GeSi<sub>3</sub>C<sub>3</sub>Sn (Pm, monoclinic), at 10 GPa; DFT (LDA); average volume per atom: 12.9 Å³/atom
Co<sub>5</sub>CrO<sub>8</sub> (R-3m, rhombohedral); PBE+U; average volume per atom: 9.9 Å³/atom
Na3VO4 (I-42m); r2SCAN+SOC; average volume per atom: 14.7 Å³/atom
low quartz (SiO<sub>2</sub>); DFT-PBEsol; average volume per atom: 12.9 Å³/atom [measured: volume 12.56 Å³/atom (diffraction)]